{"formula": "Sr2CrRuO6", "sg": "P4/mmm, #123", "xc": "r2SCAN+U", "mean atomic volume [Å^3/atom]": 11.8}
{"formula": "Sr2Ta2O7", "sg": "Cmcm", "xc": "HSE06", "mean atomic volume [Å^3/atom]": 14.0, "experiment": "Sr2Ta2O7 (Cmc21): volume 13.84 Å³/atom (diffraction)"}